When hexagonal MoNb₅N₆ (#189) is calculated with DFT (r2SCAN), the DOS within ~0.4 eV of EF is 0.194 states/eV per atom. When Ge5S4Se (R-3m) is calculated with r2SCAN+rVV10, the ΔEf is -0.2 eV atom⁻¹. When rhombohedral CaLa₂Au (#166) is calculated with DFT-PBEsol, the θD^el is 118.0 K. We ran DFT-PBEsol on rhombohedral Cd₃Zn₄Te₇ (#160) and found that its V/N is 31 Å^3/atom. When NbCo (P2/m) is calculated with DFT (r2SCAN), the DOS within ~0.2 eV of EF is 1.087 states/eV per atom. When orthorhombic HgO is calculated with HSE06+D3(BJ), the computed band gap Eg is 2.2 eV. As measured, it has a band gap of 2.21 eV (300 K). When ZrTaIr6 (P4/mmm) is calculated with DFT-PBEsol (remark: without LO-TO splitting), the ω_max(Γ) is 224 cm⁻¹. When triclinic CsLiSnBr₅Cl (#1) is calculated with DFT (r2SCAN), the maximum zone-centre vibrational frequency of the computational cell is 281.2 cm⁻¹ and the formation energy referenced to the P312 phases of CsLiSnCl₆ and CsLiSnBr₆ is -0.582 meV atom⁻¹. We ran MACE-MPA-0 (machine-learned potential) on Zn2Hf2S5O (P1) and found that its B0 is 55 GPa. We ran DFT-PBEsol on trigonal SrPbWO₆ (#149) and found that its electron effective mass m* is 0.46 m₀. We ran WC on BaSrZnAg (F-43m) and found that its lowest Γ-point phonon frequency excluding acoustic modes (imaginary reported as negative) is 57.61 cm⁻¹. We ran AM05 on NiAs-type IrSn (P63/mmc) and found that its DOS within ~0.4 eV of EF is 0.456 states/eV per atom. We ran r2SCAN+D3(BJ)-ATM on hexagonal SrHgO₂ (#194) (lattice parameters set to CaHgO₂ values) and found that its ε(0) is 6. We ran DFT-PBEsol on monoclinic MgYTeSe (#8) and found that its V/N is 24 Å^3/atom. When TiNbCN (P4mm) is calculated with DFT-PBEsol, the C33 is 682.9 GPa, the C44 is 158.5 GPa, the ν_VRH is 0.236, the polycrystalline longitudinal sound velocity is 9.139 km/s, the aggregate shear-wave velocity VS is 5.372 km/s and the θD^el is 816.6 K. In the lab, TiNbCN (alloy, Fm-3m) shows a Poisson's ratio of 0.22 (sound velocity). When NiAs-type SnCu (P63/mmc) (+2% biaxial strain in the (0001) plane, other dimensions held) is calculated with hybrid DFT (HSE06), the computed band gap Eg is 0.0 eV. We ran hybrid DFT (HSE06) on trigonal ordered PbHg₀.₅Zn₀.₅S₂ (#156) and found that its crystal density is 5.929 g cm⁻³, its mean nearest-neighbor separation is 2.569 Å, its cell parameter a is 4.085 Å, its cell length c is 15.67 Å and its ⟨d⟩ from the Pb site to its 4 NNs is 2.853 Å. When trigonal MgZnInSn (#156) is calculated with DFT (r2SCAN), the crystal density is 5.573 g cm⁻³, the mean nearest-neighbor separation is 2.773 Å, the cell parameter a is 4.427 Å, the cell length c is 5.674 Å and the ⟨d⟩ from the Zn site to its 8 NNs is 2.778 Å. When CsVOBrCl3 (P1) (+1% biaxial strain in the (100) plane) is calculated with OFR2, the V/N is 27 Å^3/atom. We ran HISS on orthorhombic Cu₂CdGeS₂Se₂ (#42) (remark: without LO-TO splitting) and found that its ω_max(Γ) is 380 cm⁻¹. When tetragonal SrAgIn₂Ge (#107) is calculated with SevenNet-l3i5 (machine-learned potential), the C44 is 8.34 GPa, the ν_VRH is 0.402, the polycrystalline longitudinal sound velocity is 2.982 km/s, the aggregate shear-wave velocity VS is 1.208 km/s and the θD^el is 137.8 K. When trigonal BaMgAg₂Al₂ (#164) is calculated with hybrid DFT (HSE06) (remark: without LO-TO splitting), the ω_max(Γ) is 259 cm⁻¹. We ran DFT (r2SCAN) on orthorhombic W₂Cr₃Mo (#38) and found that its DOS within ~0.4 eV of EF is 0.627 states/eV per atom, its maximum zone-centre vibrational frequency of the computational cell is 337.4 cm⁻¹ and its formation energy referenced to the I4/mmm phases of WCr₂ and WMo₂ is 37.09 meV atom⁻¹. When tetragonal ordered LiCl₀.₅I₀.₅ (#122) (-3% biaxial strain parallel to (001)) is calculated with DFT (r2SCAN) (remark: without LO-TO splitting), the ω_max(Γ) is 397 cm⁻¹. When L1₁-ordered PtCu (P = 3 GPa) is calculated with TM, the DOS within ~0.2 eV of EF is 0.414 states/eV per atom and the Fermi-surface average of vF is 7.588 10⁵ m/s. We ran rVV10 on rhombohedral ordered In₀.₇₅Ga₀.₂₅Se₀.₅S₀.₅ (#160) (P = 4.5 GPa) and found that its computed direct band gap is 0.492 eV. When Sr2Ca2Cd2P2BiSb (Cm) is calculated with DFT (r2SCAN), the directionally averaged hole effective mass (harmonic mean) is 0.321 m₀. We ran DFT (r2SCAN) on monoclinic CuNiGe₃O₈ (#8) and found that its computed band gap Eg is 1.1 eV. We ran DFT-PBEsol on orthorhombic ordered Hg₀.₅Zn₀.₅S (#26) and found that its computed band gap Eg is 0.6 eV. We ran DFT (r2SCAN) on monoclinic CuAg₂C₃N₃S₃ (#8) and found that its lowest Γ-point phonon frequency excluding acoustic modes (imaginary reported as negative) is 31.82 cm⁻¹, its ε∞ (isotropic average) is 3.741 and its mean long-wavelength refractive index is 1.934. We ran PET-OMat-S (machine-learned potential) on rhombohedral SrNiMn₂ (#160) (remark: not the ground state) and found that its C44 is 14.87 GPa, its ν_VRH is 0.269, its polycrystalline longitudinal sound velocity is 3.657 km/s, its aggregate shear-wave velocity VS is 2.057 km/s and its θD^el is 244.0 K. When Rb4NbO4 (C2/m) is calculated with hybrid DFT (HSE06) (remark: without LO-TO splitting), the ω_max(Γ) is 729 cm⁻¹.